| Crystal | Space group | Case | Functional | Remark | Result | measured |
|---|---|---|---|---|---|---|
| InAgI2 | - | 2D sheet, -0.8% uniaxial strain along the shortest lattice vector | PBE | - | energy relative to the unstrained cell 0.183 meV/atom; uniaxial stress, positive in tension -0.095 N/m | - |
| hexagonal ZnTi4GeC2 | P-6m2 | - | PET-MAD-S 1.6 (machine-learned potential) | - | lowest optical phonon at the zone centre (negative if imaginary) 90.85 cm⁻¹ | - |
| monoclinic Ge3SiO8 | P2 | [001]–[010] shear strain: +3% | rigid-ion Morse (force field) | - | energy relative to the unstrained cell 2.210 meV/atom; shear stress 2.586 GPa | - |
| Sb2TeSe | P3m1 | - | SevenNet-0+D3(BJ) (machine-learned potential) | - | volume 29.3 Å³/atom | - |
| HfSe2 | - | 2D sheet, at the lattice parameters of TiSe2 | HSEsol | doubtful: this k-mesh is coarse for a metal | ionization energy 5.47 eV | - |
| InGaAlAs3 | Cm | - | PBE+D3(BJ) | - | theoretical band gap 0.72 eV | - |
| tetragonal ZrTa2C3 | I4/mmm | at the lattice parameters of Hf2ZrC3 | LDA | - | density of states within about 0.2 eV of the Fermi level 0.324 states/eV per atom | - |
| trigonal Al2Ti4CN | P-3m1 | -1.5% isotropic strain within the (0001) plane | PBE | - | volume 13.3 Å³/atom | - |
| orthorhombic Ru3CoNb2Ti2 | Fmmm | -2.25% isotropic strain within the (100) plane | PET-OMat-S (machine-learned potential) | - | volume 14.9 Å³/atom | - |
| GaAl3O6 | Cm | +1.6% uniaxial strain along [001] | GLLB-SC | - | theoretical band gap 6.71 eV | GaAl3O6 (alloy, R-3c): band gap = 7.88 eV (film, XPS energy-loss onset) |
| HfZrN2 | P4/mmm | - | PBE | - | volume 12.0 Å³/atom | - |
| Ge9Si | R3m | +0.75% shear strain between [1-100] and [0001] | GFN1-xTB (tight binding) | - | energy relative to the unstrained cell 0.130 meV/atom; shear stress 0.231 GPa | - |